Computed values

Q: What does r2SCAN+rVV10 give for RbTiCl₃ (space group P6₃/mmc)?
A: The computed minimum direct energy gap is 0.90 eV.

Task: estimate the HSE result for FeRuTe₄ (space group P2/m).
Answer: computed minimum direct energy gap 1.54 eV

Q: What does HSE give for LaOF (space group P4₂/mmc)?
A: The computed minimum direct energy gap is 6.27 eV.

Q: What does HSE give for Mg₂PoTe (space group I4̄2d)?
A: The computed minimum direct energy gap is 2.53 eV.

Q: What does HSE give for BiCuO₂ (space group P2₁/m)?
A: The computed minimum direct energy gap is 2.17 eV.

When Bi2Se3 (tetradymite, R-3m) is measured, the band gap is 0.27 eV (298 K).
Q: What does HSE give for guanajuatite (Bi₂Se₃)?
A: The computed minimum direct energy gap is 1.54 eV.

Task: estimate the GGA-PBE result for Rb2Sn2O3 (space group Pmmn).
Answer: computed minimum direct energy gap 1.40 eV

Task: estimate the HSE result for BaZn3SnN4 (space group Cm).
Answer: computed minimum direct energy gap 1.53 eV

In the lab, Cs2O (R-3m) shows a smallest direct gap of 2.2 eV (powder, 4.2 K, optical absorption).
Task: estimate the HSE result for Cs₂O (space group Pnnm).
Answer: computed minimum direct energy gap 2.53 eV

Experimentally, CsCaCl3 (Pm-3m) has a density of 2.9 g/cm³.
Q: What does r2SCAN0 give for CsCaCl₃ (space group I4/mcm)?
A: The computed minimum direct energy gap is 7.91 eV, the density is 2.93 g cm⁻³ and the energy relative to competing phases is -16 meV per atom.

Q: What does GGA-PBE give for BaH₂B₂O₃ (space group P31m)?
A: The computed minimum direct energy gap is 5.42 eV.

Task: estimate the HSE result for Rb₂LiNbS₄ (space group Fddd).
Answer: computed minimum direct energy gap 3.28 eV

As measured, LiB3O5 (orthorhombic, Pna21) has a density of 2.475 g/cm³ (single crystal).
Q: What does HSE give for LiB3O5 (space group Pna21)?
A: The computed minimum direct energy gap is 9.83 eV and the density is 3.01 g cm⁻³.

Q: What does HSE give for PbBrCl (space group P6̄2m)?
A: The computed minimum direct energy gap is 3.62 eV.

Task: estimate the HSE result for Pt₂ZrSe₆ (space group P3̄1m).
Answer: computed minimum direct energy gap 1.41 eV

Task: estimate the HSE result for RbCuO (space group Cmcm).
Answer: computed minimum direct energy gap 2.30 eV